Simulation summary

orthorhombic K2Cd3Bi4 (space group #64); r2SCAN; ΔEf -0.21 eV atom⁻¹
monoclinic Ba2RhIrN2 (space group #12); HSE06; calculated energy band gap 0.17 eV
AgCd2InSe4 (space group P-42c); r²SCAN+rVV10; atomic volume 28.0 Å³ per atom
trigonal Hf2SnO2S4 (space group #164); HSE06; calculated minimum direct band gap 2.74 eV
Ti4VO5 (space group C2/m), no spin; r2SCAN; ΔEf -2.65 eV atom⁻¹
rhombohedral BeReO3 (space group #167); r2SCAN; atomic volume 9.6 Å³ per atom
MgH6C2O6S2 (space group P-3); r²SCAN+rVV10; net magnetic moment μ 0.00 μB per atom
cubic TiMn (space group #221); r2SCAN; calculated density 6.14 g cm⁻³; cohesive energy (E_coh) 4.08 eV atom⁻¹; D(EF) 0.868 per eV per atom
monoclinic Sr2As2O3Se2 (space group #15), start: r²SCAN; GW (G0W0@r²SCAN); calculated energy band gap 3.85 eV
tetragonal EuRhCuP2 (space group #129); r2SCAN; incompressibility 67 GPa
hexagonal Pt2Sn3 (space group #194); PBE; shear modulus μ 30 GPa; Young's modulus 83 GPa
Y2Mg3Rh8Bi3 (space group Pm-3m); r2SCAN; atomic volume 17.5 Å³ per atom
PdCl3 (space group C2/m); r²SCAN+rVV10; atomic volume 21.6 Å³ per atom
monoclinic sulfuric anhydride (space group #14); r²SCAN+rVV10; net magnetic moment μ 0.00 μB per atom
monoclinic KThI4 (space group #15); r²SCAN+rVV10; iodine loss energy referenced to the elemental solid 1.91 eV per I atom; weight loss as iodine in the first decomposition step 48.9 %
YScO3 (space group Pnma); r²SCANh; calculated energy band gap 6.04 eV [experiment: YScO3 (phase not stated): band gap 5.8 eV (film, co-sputtered on Ge)]
rhombohedral AgO2 (space group #166); r2SCAN; calculated density 6.01 g cm⁻³; energy above the lowest-energy combination of other phases 150 meV per atom; cohesive energy (E_coh) 2.81 eV atom⁻¹; D(EF) 0.47 per eV per atom
tetragonal Ac2NiTcO6 (space group #127), double counting: following, kelvin: 600; PBEsol+DMFT at 600 K, paramagnetic; PM-phase electronic gap within DMFT 1.1 eV; maximum persistent local moment μ_loc (one Cartesian component, paramagnetic DMFT) 2.6 μ_B; largest DMFT instantaneous on-site magnetic moment (z component) 2.84 μ_B
tetragonal KCo4S4 (space group #139); r2SCAN; ΔEf -0.54 eV atom⁻¹
tetragonal diplatinum silicide, non-spin-polarized; r2SCAN; incompressibility 228 GPa
cubic Sr3SbI3 (space group #221); HSE06; calculated energy band gap 1.93 eV
tetragonal ZnMn4O5 (space group #82); PBE+U; calculated density 4.46 g cm⁻³
LiTh2Co3 (space group P63/mmc); r2SCAN; calculated density 10.48 g cm⁻³; energy above the lowest-energy combination of other phases 202 meV per atom; cohesive energy (E_coh) 4.52 eV atom⁻¹; D(EF) 0.84 per eV per atom
rhombohedral bismuth fluoride (space group #148); HSE06+D3; atomic volume 15.5 Å³ per atom [experiment: BiF3 (Fm-3m): volume 12.10 Å³/atom (295 K, diffraction)]